Computed values

Q: What does PET-OMat-S (machine-learned potential) give for B3 MgO?
A: The mean atomic volume is 12.3 Å3/atom.
Experiment gives MgO (Fm-3m) a volume of 9.28 Å³/atom (77 K, diffraction).

Q: What does PBEsol give for Ge2Sb2S5 [Cm] (-2% biaxial strain in the (001) plane)?
A: The total energy per atom referenced to zero strain is 8.136 meV atom⁻¹ and the avg. in-plane stress (+ = tension) is -2.829 GPa.

Q: What does PBEsol give for simple cubic Sn?
A: The mean atomic volume is 27.9 Å3/atom.
Experimentally, Sn (I41/amd) has a volume of 27.06 Å³/atom (298 K, diffraction).

Q: What does r2SCAN give for a sheet of LuTe3?
A: The mean distance to the closest neighbouring atom is 2.852 angstrom, the thickness d from the bottommost to the topmost atom is 7.371 angstrom, the lattice parameter a is 3.860 angstrom, the cell parameter along the b axis is 6.144 angstrom and the ⟨d⟩ from the Lu site to its 8 NNs is 3.119 angstrom.

Q: What does LDA give for NbCoCu [Imma] (+1.6% biaxial strain in the (001) plane, other dimensions held)?
A: The magnetization M is 0.00 μB per atom.

Q: What does MACE-MPA-0 (machine-learned potential) give for Mg4SSeTe2 [No. 156]?
A: The formation energy from the elements is -1.09 eV per atom.

Q: What does r2SCAN give for SrCr2SnO6 [Amm2]?
A: The magnetization M is 0.53 μB per atom.

Task: estimate the PBE result for WSnO5 [No. 31].
Answer: direction-averaged hole mass mh (harmonic mean) 2.473 mₑ

Q: What does PBE+D3(BJ) give for beta-BiI (under uniaxial strain of +0.75% in the [100] direction)?
A: The total energy per atom referenced to zero strain is 0.096 meV atom⁻¹ and the tension-positive uniaxial stress is 0.102 GPa.

Q: What does PBEsol give for AlCo3Pd3Fe [No. 115]?
A: The mean atomic volume is 12.6 Å3/atom.

Q: What does PBE0 give for MgZn2S3 [P3m1]?
A: The computed smallest direct gap is 4.146 eV.

Task: estimate the PBE+D4 result for antifluorite Li2Se [No. 225].
Answer: mean atomic volume 17.5 Å3/atom
When Li2Se (Fm-3m) is measured, the volume is 18.05 Å³/atom (diffraction).